Calculated properties

1. ordered ZnS0.25Te0.75 in P3m1, trigonal: PET-OMat-S (machine-learned potential) volume 27.2 Å³/atom
2. Cu2ZnSnS4 in Pmn2_1, orthorhombic, biaxially strained by -2.4% in the (010) plane: HSE volume 19.6 Å³/atom [measured: unstrained Cu2ZnSnS4 (I-4): volume 20.02 Å³/atom (293 K, diffraction)]
3. demicheleite-(Br) (BiSBr) in Pnma, orthorhombic, biaxially strained by +3.6% in the (010) plane: HSE06@PBE computed smallest direct gap 2.888 eV [measured: BiSBr (Pnma): smallest direct gap 1.97 eV (nanostructure, diffuse reflectance)]
4. YGeNO2 in I2_12_12_1, orthorhombic: r²SCAN (remark: doubtful) hole mass (harmonic mean over directions) 1.502 m_e
5. Sc4As3S in Cmmm, on the lattice of Sc4P3S: r²SCAN density of states within about 0.2 eV of the Fermi level 0.209 states/eV per atom
6. Cr13CoIr2 in P4/mmm: vdW-DF2 (remark: doubtful) computed band gap 0.00 eV
7. LaAgW2O8 in I-4, +0.5% uniaxial strain along [110]: HSE volume 14.3 Å³/atom
8. Cu3NbSeTe3 in R3m, rhombohedral: MACE-MPA-0+D3(BJ) (machine-learned potential) bulk modulus 33 GPa